formula & space group & case & theory & remark & result & lab value \\
\hline
Hg2STe & R3m & - & MACE-MPA-0 (machine-learned potential) & - & single-crystal elastic constant C44 11.66 GPa; VRH Poisson's ratio 0.348; vL (polycrystal) 2.784 km s⁻¹; S-wave velocity of the polycrystalline material 1.345 km s⁻¹; Debye temperature from elastic constants 141.5 K & - \\
rock-salt ZrN & Fm-3m & - & AM05 & - & single-crystal elastic constant C44 119.7 GPa; VRH Poisson's ratio 0.256; vL (polycrystal) 8.037 km s⁻¹; S-wave velocity of the polycrystalline material 4.605 km s⁻¹; Debye temperature from elastic constants 669.6 K & C44 = 138 GPa (rock salt), Poisson's ratio = 0.22 (sound velocity), Debye temperature = 515 K (calorimetric) \\
B2 AlCo & #221 & - & rev-vdW-DF2 & - & single-crystal elastic constant C44 144.0 GPa; VRH Poisson's ratio 0.248; vL (polycrystal) 7.332 km s⁻¹; S-wave velocity of the polycrystalline material 4.245 km s⁻¹; Debye temperature from elastic constants 623.1 K & Debye temperature = 630 K (calorimetric, adiabatic low-temperature calorimetry) \\
AlGa2ScO6 & #146 & - & MACE-MPA-0 (machine-learned potential) & - & single-crystal elastic constant C44 77.92 GPa; VRH Poisson's ratio 0.306; vL (polycrystal) 7.782 km s⁻¹; S-wave velocity of the polycrystalline material 4.113 km s⁻¹; Debye temperature from elastic constants 632.3 K & - \\
GaDyO3 & #161 & - & MACE-MPA-0 (machine-learned potential) & - & single-crystal elastic constant C44 59.86 GPa & - \\
Pb3HfZrNbO9 & P3m1 & - & MACE-MPA-0 (machine-learned potential) & - & single-crystal elastic constant C44 19.30 GPa & - \\
B2 AgSc & #221 & - & DFT (r2SCAN) & - & single-crystal elastic constant C44 48.35 GPa; VRH Poisson's ratio 0.320; vL (polycrystal) 4.659 km s⁻¹; S-wave velocity of the polycrystalline material 2.396 km s⁻¹; Debye temperature from elastic constants 294.5 K & - \\
beta-brass (ZnCu) & #221 & - & DFT (r2SCAN) & - & single-crystal elastic constant C44 96.37 GPa; VRH Poisson's ratio 0.366 & C44 = 82.4 GPa (experiment), Poisson's ratio = 0.356 (298 K, adiabatic, Hill average of single-crystal elastic constants, ultrasonic) \\
wurtzite InAs & P63mc & - & DFT-PBE & doubtful & single-crystal elastic constant C44 19.94 GPa; VRH Poisson's ratio 0.291; empirical-model Hv 3.550 GPa; vL (polycrystal) 3.872 km s⁻¹; S-wave velocity of the polycrystalline material 2.103 km s⁻¹; Debye temperature from elastic constants 225.8 K & InAs (F-43m): Poisson's ratio = 0.3, Knoop hardness = 3.8 GPa, longitudinal speed of sound = 4.35 km/s, transverse speed of sound = 2.35 km/s; InAs (sphalerite, F-43m): Debye temperature = 249 K \\
WP & #109 & cell parameters taken from TaP & DFT (LDA) & doubtful: differences from other cells or methods may come from unequal k-meshes, smearings or other settings & single-crystal elastic constant C44 102.3 GPa; VRH Poisson's ratio 0.266; vL (polycrystal) 5.297 km s⁻¹; S-wave velocity of the polycrystalline material 2.990 km s⁻¹; Debye temperature from elastic constants 399.0 K & unstrained WP (Pnma): Debye temperature = 472 K (single crystal, calorimetric, low-temperature specific heat) \\
Zn2BVO6 & #146 & - & PET-OMat-S (machine-learned potential) & - & single-crystal elastic constant C44 26.14 GPa; VRH Poisson's ratio 0.329; vL (polycrystal) 6.380 km s⁻¹; S-wave velocity of the polycrystalline material 3.219 km s⁻¹; Debye temperature from elastic constants 498.0 K & - \\
ordered BiTe0.5Se0.5 & #156 & - & SevenNet-0+D3(BJ) (machine-learned potential) & - & single-crystal elastic constant C44 19.35 GPa & - \\
InN & - & - & DFT-PBEsol & doubtful & single-crystal elastic constant C44 46.80 GPa; VRH Poisson's ratio 0.327; empirical-model Hv 7.972 GPa; vL (polycrystal) 5.457 km s⁻¹; S-wave velocity of the polycrystalline material 2.766 km s⁻¹; Debye temperature from elastic constants 370.2 K & nanoindentation hardness = 8.8 GPa (295 K, nanoindentation on the basal faces), Debye temperature = 660 K (298 K); InN (P63mc): C44 = 55 GPa (film, grazing-incidence inelastic x-ray scattering) \\
Ru2WTi & #123 & - & PET-MAD-S 1.6 (machine-learned potential) & - & single-crystal elastic constant C44 92.74 GPa; VRH Poisson's ratio 0.314; vL (polycrystal) 5.217 km s⁻¹; S-wave velocity of the polycrystalline material 2.719 km s⁻¹; Debye temperature from elastic constants 370.5 K & - \\
CuAu-ordered Ga2AsSb & P-4m2 & - & DFT-PBEsol & - & single-crystal elastic constant C44 43.96 GPa; VRH Poisson's ratio 0.252; empirical-model Hv 5.272 GPa; vL (polycrystal) 4.392 km s⁻¹; S-wave velocity of the polycrystalline material 2.530 km s⁻¹; Debye temperature from elastic constants 283.9 K & - \\
Ga6P5As & R3 & - & SevenNet-0 (machine-learned potential) & - & single-crystal elastic constant C44 27.69 GPa & - \\